| formula | space group | theory | remark | volume [Å^3/atom] | experiment |
|---|---|---|---|---|---|
| Zr3Hf2YN6 | C2/m | r2SCAN+D3(BJ) | - | 12.1 | - |
| InGa2Te2Se | Cm | rev-vdW-DF2 | - | 30.6 | - |
| Al5CuIr4 | P4/mmm | SevenNet-0 (machine-learned potential) | - | 13.6 | - |
| AgNb | Pm-3m | DFT (LDA) | - | 17.0 | - |
| AuAg5Pd2Hf4 | I4mm | MACE-MPA-0 (machine-learned potential) | - | 18.3 | - |
| BaSrY2F10 | C2/m | hybrid DFT (HSE06) | - | 20.6 | - |
| SrSn4 | Cmcm | DFT (PBEsol) | doubtful: it relaxed to a cell whose proportions differ from the given one's by over 8% | 27.8 | volume 28.32 Å³/atom (293 K, diffraction) |
| Sn2Al3PdMg3 | P-62m | vdW-DF3-opt2 | - | 20.1 | - |